Calculated properties

## beta-Ta$_{2}$N
r2SCAN meta-GGA results
volume: 13.3 Å³/atom

## TaSnS$_{2}$ in #187
r2SCAN+rVV10 results
volume: 20.7 Å³/atom
expt.: TaSnS2 (P63/mmc): volume = 20.49 Å³/atom (diffraction)

## ordered K$_{0.5}$Na$_{0.5}$Te in #194
r2SCAN+rVV10 results
volume: 37.0 Å³/atom

## YTe in #187
r2SCAN+rVV10 results
volume: 29.3 Å³/atom
expt.: YTe (Fm-3m): volume = 28.57 Å³/atom (diffraction)

## PbLu$_{4}$C$_{2}$Sb in #194
r2SCAN+rVV10 results
volume: 20.3 Å³/atom

## Cs2Te2O5 in Amm2
r2SCAN meta-GGA results
volume: 22.4 Å³/atom

## PdNb$_{2}$ in #69
r2SCAN+rVV10 results
volume: 16.6 Å³/atom

## AlPtNb$_{2}$ in #216
r2SCAN meta-GGA results
volume: 16.4 Å³/atom

## BeBF$_{5}$ in #9
r2SCAN+rVV10 results
volume: 10.8 Å³/atom

## PbK$_{2}$H$_{2}$S$_{3}$ in #1
r2SCAN+rVV10 results
volume: 23.6 Å³/atom

## Ba3CaMoO7 in P21/m
r2SCAN meta-GGA results
volume: 16.0 Å³/atom

## GaPdMg in #62
r2SCAN meta-GGA results
volume: 16.5 Å³/atom

## Zr2SeS2 in Immm
r2SCAN meta-GGA results
volume: 21.6 Å³/atom

## InHg$_{2}$Li$_{2}$ in #127
r2SCAN meta-GGA results
volume: 20.0 Å³/atom

## Pb$_{7}$TaSe$_{2}$ in #156
r2SCAN+rVV10 results
volume: 27.9 Å³/atom

## ZnSr$_{3}$Si$_{2}$O$_{8}$ in #15
r2SCAN meta-GGA results
volume: 12.8 Å³/atom

## IrHfAs in #186
GGA-PBE results
volume: 17.8 Å³/atom

## BiO(NO3) in Aem2
vdW-DF-cx results
volume: 13.9 Å³/atom

## PtHgO in #160
optB86b-vdW results
volume: 14.8 Å³/atom

## AgLiCl$_{2}$ in #31
r2SCAN meta-GGA results
volume: 23.2 Å³/atom

## MnPdAs in P-62m
r2SCAN meta-GGA results
volume: 16.1 Å³/atom

## BeNaPO4 in P21/c, monoclinic
r2SCAN+rVV10 results
volume: 11.1 Å³/atom

## antiperovskite GaCr$_{3}$N, nonmagnetic calculation
r2SCAN meta-GGA results
volume: 10.9 Å³/atom

## IrF4 in Fdd2
optB86b-vdW results
volume: 12.8 Å³/atom

## anticotunnite Mg$_{2}$Ge
r2SCAN meta-GGA results
volume: 19.9 Å³/atom

## Hg$_{2}$BiF$_{5}$ in #26
r2SCAN meta-GGA results
volume: 18.7 Å³/atom

## AlGa$_{3}$Ba in #119
r2SCAN meta-GGA results
volume: 22.4 Å³/atom

## Li2Ca2(CO3)3 in R32
r2SCAN meta-GGA results
volume: 11.7 Å³/atom

## HfIn$_{2}$Cl$_{6}$ in #225
r2SCAN+rVV10 results
volume: 26.9 Å³/atom

## RbGeBr$_{3}$ in #33
r2SCAN+rVV10 results
volume: 33.9 Å³/atom
expt.: volume = 34.80 Å³/atom (diffraction)

## TlAlF4 in I4/mcm
r2SCAN meta-GGA results
volume: 13.7 Å³/atom
expt.: volume = 14.11 Å³/atom (diffraction)

## RbAuH2 in I4/mcm
r2SCAN+rVV10 results
volume: 18.6 Å³/atom